According to SCAN, ordered TiSi$_{0.5}$Ge$_{1.5}$ [No. 38] has a volume of 15.4 Å³/atom.
At the AM05 level, Y$_{2}$CoNiIn$_{4}$ [No. 38] shows a volume of 20.0 Å³/atom.
According to HSE06 hybrid DFT, Sc$_{3}$C$_{2}$ [No. 167] has a volume of 15.2 Å³/atom.
According to PET-OMAD-S (machine-learned potential), Na4SSe [R-3m] has a volume of 24.5 Å³/atom.
According to AM05, ordered Cd$_{0.8}$Zn$_{0.2}$Te [No. 160] has a volume of 33.6 Å³/atom.
According to WC, ZrRuCoGa [No. 216] has a volume of 14.3 Å³/atom.
According to vdW-DF3-opt1, 4Hb-TaS$_{2}$ has a volume of 18.7 Å³/atom. In the lab, TaS2 (Fmm2) shows a volume of 35.06 Å³/atom (diffraction).
At the DFT (PBEsol) level, RuRh [No. 187] shows a volume of 13.4 Å³/atom.
According to MACE-MPA-0 (machine-learned potential), Ba$_{2}$Zn$_{2}$SnAs [No. 187] has a volume of 30.5 Å³/atom.
At the WC level, ZnInGaSe$_{4}$ [No. 82] shows a volume of 24.8 Å³/atom.
At the r2SCAN meta-GGA level, LiScSe2 [P-3m1] shows a volume of 20.6 Å³/atom.
At the r²SCAN+SOC level, Y$_{2}$ScAg [No. 99] shows a volume of 26.7 Å³/atom.
At the DFT (PBEsol) level, Ge$_{5}$SnS$_{4}$Se$_{2}$ [No. 164] shows a volume of 20.6 Å³/atom.
According to r²SCAN+SOC, Hf3ScTi4Sb4 [I4mm] has a volume of 20.2 Å³/atom.
At the DFT-LDA level, SnTe [No. 62] (-3% isotropic strain within the (100) plane) shows a volume of 28.7 Å³/atom. In the lab, unstrained SnTe (Fm-3m) shows a volume of 31.55 Å³/atom (diffraction).
According to optB88-vdW, MoNi [Pmma] has a volume of 13.2 Å³/atom.